First-principles data

crystal & space group & experiment & method & remark & result \\
\hline
monoclinic CoScVS$_4$ & C2/m, #12 & - & r²SCAN+rVV10 & - & largest atomic magnetic moment 2.14 μB; magnetic polarization J 0.00 T; absolute value of the spin polarization at E$_F$ 0.00 %; min(E$_{non}$-FM) − E$_{FM}$ -123 meV per magnetic atom \\
tetragonal Fe$_2$In$_2$Th$_4$AsPO$_{10}$ & P4mm, #99 & - & r2SCAN meta-GGA & - & largest atomic magnetic moment 2.55 μB; magnetic polarization J 0.00 T; absolute value of the spin polarization at E$_F$ 0.00 %; min(E$_{non}$-FM) − E$_{FM}$ -212 meV per magnetic atom \\
cubic Cu$_3$FeO$_6$ & Ia-3, #206 & - & r²SCAN+U & - & largest atomic magnetic moment 3.51 μB; magnetic polarization J 0.58 T; absolute value of the spin polarization at E$_F$ 100 %; min(E$_{non}$-FM) − E$_{FM}$ 9 meV per magnetic atom \\
triclinic TiNbCrMnNi & P1, #1 & - & r2SCAN meta-GGA & - & largest atomic magnetic moment 3.22 μB; magnetic polarization J 0.23 T; absolute value of the spin polarization at E$_F$ 1 %; min(E$_{non}$-FM) − E$_{FM}$ -112 meV per magnetic atom \\
CoSnF7 & P21 & - & r²SCAN+U+rVV10 & - & largest atomic magnetic moment 3.11 μB; magnetic polarization J 0.00 T; min(E$_{non}$-FM) − E$_{FM}$ -41 meV per magnetic atom \\
monoclinic Na$_4$Cu$_2$NiF$_{10}$ & P2$_1$, #4 & - & r2SCAN meta-GGA & - & largest atomic magnetic moment 1.68 μB; magnetic polarization J 0.00 T \\
trigonal Lu$_6$Mo$_2$CrFe$_9$ & P-3m1, #164 & - & r2SCAN meta-GGA & - & largest atomic magnetic moment 3.08 μB; magnetic polarization J 0.13 T; absolute value of the spin polarization at E$_F$ 8 % \\
Ta2V6Fe4Ru12ZnGe7 & F-43m & - & r2SCAN meta-GGA & - & largest atomic magnetic moment 2.15 μB; magnetic polarization J 0.00 T; absolute value of the spin polarization at E$_F$ 0.00 %; min(E$_{non}$-FM) − E$_{FM}$ -65 meV per magnetic atom \\
hexagonal Ti$_8$Si & P6/mmm, #191 & - & r2SCAN meta-GGA & - & largest atomic magnetic moment 0.46 μB; magnetic polarization J 0.00 T; absolute value of the spin polarization at E$_F$ 0.00 %; min(E$_{non}$-FM) − E$_{FM}$ -11 meV per magnetic atom \\
tetragonal K$_7$Mg$_3$Os$_2$Nb$_2$O$_{12}$F$_9$ & P4/nmm, #129 & - & r²SCAN+rVV10 & - & largest atomic magnetic moment 1.03 μB; magnetic polarization J 0.00 T; absolute value of the spin polarization at E$_F$ 0.00 %; min(E$_{non}$-FM) − E$_{FM}$ -173 meV per magnetic atom \\
Lu2Co3Ru & P63/mmc & - & r2SCAN meta-GGA & - & largest atomic magnetic moment 1.72 μB; magnetic polarization J 0.56 T; absolute value of the spin polarization at E$_F$ 52 %; min(E$_{non}$-FM) − E$_{FM}$ 5 meV per magnetic atom \\
trigonal ordered Hf$_{0.5}$Ti$_{0.5}$Ta$_2$Nb$_2$Se$_8$ & P3m1, #156 & - & optB88-vdW & the magnetic order is undecided & largest atomic magnetic moment 0.31 μB; magnetic polarization J 0.00 T; absolute value of the spin polarization at E$_F$ 68 %; min(E$_{non}$-FM) − E$_{FM}$ 0.0 meV per magnetic atom \\
mu-Ta$_6$Ni$_7$ & - & - & r2SCAN meta-GGA & - & largest atomic magnetic moment 0.50 μB; magnetic polarization J 0.00 T; absolute value of the spin polarization at E$_F$ 0.00 %; min(E$_{non}$-FM) − E$_{FM}$ -4.1 meV per magnetic atom \\
cubic Mn$_2$CoPd & Fm-3m, #225 & - & r2SCAN meta-GGA & - & largest atomic magnetic moment 3.70 μB; magnetic polarization J 2.01 T; absolute value of the spin polarization at E$_F$ 2 %; min(E$_{non}$-FM) − E$_{FM}$ 87 meV per magnetic atom \\
NaFeSe2 & P1 & - & r²SCAN+rVV10 & - & largest atomic magnetic moment 3.45 μB; magnetic polarization J 0.00 T; min(E$_{non}$-FM) − E$_{FM}$ -392 meV per magnetic atom \\
FeBi & P-1 & - & r²SCAN+rVV10 & the magnetic order is undecided & largest atomic magnetic moment 2.84 μB; magnetic polarization J 0.65 T; absolute value of the spin polarization at E$_F$ 44 %; min(E$_{non}$-FM) − E$_{FM}$ 0.0 meV per magnetic atom \\
rhombohedral NiHf(BO$_3$)$_2$ & R-3, #148 & - & r²SCAN+U & - & largest atomic magnetic moment 1.74 μB; magnetic polarization J 0.00 T; min(E$_{non}$-FM) − E$_{FM}$ -1 meV per magnetic atom \\
rhombohedral BiCrO$_3$ & R3c, #161 & BiCrO3 (C2/c): saturation moment per atom = 0.01 μB (in a saturating field, approximate weak net moment of antiferromagnet, below 120 K); BiCrO3 (C2/c): ordered moment = 2.55 μB (for Cr, by neutron diffraction) & r²SCAN+rVV10 & - & largest atomic magnetic moment 2.35 μB; magnetic polarization J 0.00 T; min(E$_{non}$-FM) − E$_{FM}$ -27 meV per magnetic atom \\
triclinic IrWSe$_5$ & P1, #1 & - & r²SCAN+rVV10 & the magnetic order is undecided & largest atomic magnetic moment 0.11 μB; magnetic polarization J 0.01 T; absolute value of the spin polarization at E$_F$ 69 % \\
triclinic Sr$_8$Ti$_5$Re$_3$O$_{24}$ & P-1, #2 & - & r²SCAN+U & - & largest atomic magnetic moment 1.19 μB; magnetic polarization J 0.00 T; min(E$_{non}$-FM) − E$_{FM}$ -138 meV per magnetic atom \\
Fe3CoAl4 & P4/mmm & - & r2SCAN meta-GGA & - & largest atomic magnetic moment 2.03 μB; magnetic polarization J 0.12 T; absolute value of the spin polarization at E$_F$ 11 % \\
orthorhombic Sr$_2$LaSi & Cmcm, #63 & - & r2SCAN meta-GGA & the magnetic order is undecided & largest atomic magnetic moment 0.08 μB; magnetic polarization J 0.04 T; absolute value of the spin polarization at E$_F$ 9 % \\
triclinic BiMnF$_6$ & P-1, #2 & - & r²SCAN+U+rVV10 & the magnetic order is undecided & largest atomic magnetic moment 3.30 μB; magnetic polarization J 0.45 T; min(E$_{non}$-FM) − E$_{FM}$ 0.0 meV per magnetic atom \\
tetragonal Mo$_2$Fe$_2$IrPt$_2$ & I4/mmm, #139 & - & r2SCAN meta-GGA & the magnetic order is undecided & largest atomic magnetic moment 3.20 μB; magnetic polarization J 0.77 T; absolute value of the spin polarization at E$_F$ 19 %; min(E$_{non}$-FM) − E$_{FM}$ 1 meV per magnetic atom \\
trigonal ScCr$_3$As$_3$ & P3m1, #156 & - & r²SCAN+rVV10 & - & largest atomic magnetic moment 3.03 μB; magnetic polarization J 0.03 T; absolute value of the spin polarization at E$_F$ 3 % \\
CaMgCoSnS4 & P2_1/m & - & r2SCAN meta-GGA & - & largest atomic magnetic moment 2.32 μB; magnetic polarization J 0.00 T; min(E$_{non}$-FM) − E$_{FM}$ -53 meV per magnetic atom \\
orthorhombic La$_2$V$_2$Ge$_3$ & Cmcm, #63 & - & r2SCAN meta-GGA & - & largest atomic magnetic moment 2.25 μB; magnetic polarization J 0.00 T; absolute value of the spin polarization at E$_F$ 0.00 %; min(E$_{non}$-FM) − E$_{FM}$ -131 meV per magnetic atom \\
trigonal CrNb$_2$Se$_4$ & P-3m1, #164 & - & r²SCAN+rVV10 & - & largest atomic magnetic moment 3.48 μB; magnetic polarization J 0.00 T; absolute value of the spin polarization at E$_F$ 0.00 %; min(E$_{non}$-FM) − E$_{FM}$ -90 meV per magnetic atom \\
hexagonal Sr$_4$CoPd$_3$As$_4$ & P6$_3$/mmc, #194 & - & GGA-PBEsol & - & largest atomic magnetic moment 1.29 μB; magnetic polarization J 0.09 T; absolute value of the spin polarization at E$_F$ 45 %; min(E$_{non}$-FM) − E$_{FM}$ 25 meV per magnetic atom \\
monoclinic ordered W$_{0.25}$Mo$_{0.75}$O$_2$ & C2/m, #12 & - & r²SCAN+U & - & largest atomic magnetic moment 1.57 μB; magnetic polarization J 0.66 T; absolute value of the spin polarization at E$_F$ 100 %; min(E$_{non}$-FM) − E$_{FM}$ 5.6 meV per magnetic atom \\
monoclinic SrMnGa$_2$O$_6$ & C2/c, #15 & - & r²SCAN+U & - & largest atomic magnetic moment 2.58 μB; magnetic polarization J 0.00 T; min(E$_{non}$-FM) − E$_{FM}$ -3 meV per magnetic atom \\
Mg4VO5 & R-3m & - & HSE06 hybrid DFT & - & largest atomic magnetic moment 2.17 μB; magnetic polarization J 0.00 T; min(E$_{non}$-FM) − E$_{FM}$ -295 meV per magnetic atom \\